DFT results

PBE run on hexagonal ordered Ta0.5Nb0.5N [P-6m2, hexagonal] finished: mean atomic volume = 10.9 Å^3/atom
r2SCAN+rVV10 run on monoclinic PbCdS2 [Cm, monoclinic], at 0.5 GPa finished: mean atomic volume = 23.4 Å^3/atom
LDA run on V2CP MAX phase finished: mean atomic volume = 10.6 Å^3/atom
rigid-ion Morse (force field) run on polar orthorhombic ZrO2, +1% isotropic strain within the (100) plane finished: mean atomic volume = 11.6 Å^3/atom; vs experiment: unstrained ZrO2 (Pca21): volume 11.28 Å³/atom (diffraction)
PET-OMat-S (machine-learned potential) run on Ba3MgNb2O9 [P-3m1], at 5 GPa finished: mean atomic volume = 13.8 Å^3/atom; vs experiment: Ba3MgNb2O9 (P-3m1) at ambient pressure: volume 13.65 Å³/atom (diffraction)
PET-OMat-S (machine-learned potential) run on δ-CsPbI3 [Pnma] finished: mean atomic volume = 48.5 Å^3/atom; vs experiment: volume 44.51 Å³/atom (295 K, diffraction)
LDA run on tetragonal GaPO4 [I-4, tetragonal] finished: mean atomic volume = 13.2 Å^3/atom; vs experiment: GaPO4 (P3121): volume 12.60 Å³/atom (173 K, diffraction)
PBEsol run on cubic Cu2AuAl [Fm-3m, cubic], at 7.5 GPa finished: mean atomic volume = 13.0 Å^3/atom
PBE+SOC run on Sn3PbSe2Te2 [I4/mmm], +1.5% biaxial strain in the (001) plane finished: mean atomic volume = 31.8 Å^3/atom
PBE run on CSiGe2 [R3m] finished: mean atomic volume = 17.0 Å^3/atom
PBE+D3(BJ) run on trigonal ordered W0.5Mo0.5S1.5Se0.5 [P3m1, trigonal] finished: mean atomic volume = 17.9 Å^3/atom
PBEsol run on monoclinic Cu7Zn [P2/m, monoclinic], -3% [100] uniaxial strain finished: mean atomic volume = 11.5 Å^3/atom
SevenNet-l3i5 (machine-learned potential) run on orthorhombic Hf2ZrNbO8 [Pmm2, orthorhombic], -0.75% isotropic strain within the (001) plane finished: mean atomic volume = 11.3 Å^3/atom
PBEsol run on monoclinic SnWO5 [Pm, monoclinic], +1.2% [001] uniaxial strain finished: mean atomic volume = 13.8 Å^3/atom
PBE run on trigonal BaInAs [P3m1, trigonal] finished: mean atomic volume = 33.9 Å^3/atom
SevenNet-0 (machine-learned potential) run on rhombohedral Co3NiSi4 [R3, rhombohedral], -1.5% [1-100] uniaxial strain finished: mean atomic volume = 11.0 Å^3/atom
MACE-MPA-0 (machine-learned potential) run on tetragonal SrZrO2Te [P4/mmm, tetragonal] finished: mean atomic volume = 21.5 Å^3/atom
EAM (force field) run on Pd [Fm-3m] finished: mean atomic volume = 14.7 Å^3/atom; vs experiment: volume 14.75 Å³/atom (diffraction)
RPBE run on hcp Au [P63/mmc], started as hcp finished: mean atomic volume = 18.7 Å^3/atom; vs experiment: volume 17.77 Å³/atom (diffraction)
r2SCAN run on monoclinic SrZn2N2 [P2/m, monoclinic] finished: mean atomic volume = 14.9 Å^3/atom
PBE+D3(BJ) run on trigonal ordered MoS0.75Se0.5Te0.75 [P3m1, trigonal] finished: mean atomic volume = 20.3 Å^3/atom
r2SCAN+rVV10 run on PbSiCSn [R3m] finished: mean atomic volume = 20.8 Å^3/atom
MACE-MPA-0 (machine-learned potential) run on PdCo2 [I4/mcm] finished: mean atomic volume = 13.7 Å^3/atom
r2SCAN run on orthorhombic ScNbSi [Fmmm, orthorhombic] finished: mean atomic volume = 17.6 Å^3/atom
PET-OMat-S (machine-learned potential) run on rhombohedral MgInAlO4 [R3m, rhombohedral], at 2 GPa finished: mean atomic volume = 11.4 Å^3/atom
PBE run on ScLuTa2O8 [P2], -1.5% uniaxial strain along [001] finished: mean atomic volume = 12.3 Å^3/atom
SevenNet-l3i5 (machine-learned potential) run on rhombohedral FeCoC2O6 [R-3, rhombohedral] finished: mean atomic volume = 9.9 Å^3/atom
PET-OMAD-S (machine-learned potential) run on orthorhombic ordered Hf0.5Zr0.5SiO4 [C222, orthorhombic], +1% [100] uniaxial strain finished: mean atomic volume = 11.3 Å^3/atom
SevenNet-l3i5 (machine-learned potential) run on Sr2PNbO6 [P4/mmm] finished: mean atomic volume = 12.6 Å^3/atom
PBEsol run on cubic MnCd2Al [Fm-3m, cubic] (remark: doubtful) finished: mean atomic volume = 17.3 Å^3/atom
MACE-MPA-0 (machine-learned potential) run on rhombohedral Hf2CN [R-3m, rhombohedral], -0.5% isotropic strain within the (0001) plane finished: mean atomic volume = 11.9 Å^3/atom
PBEsol run on trigonal ordered CuS0.5Se0.5 [P3m1, trigonal] finished: mean atomic volume = 17.7 Å^3/atom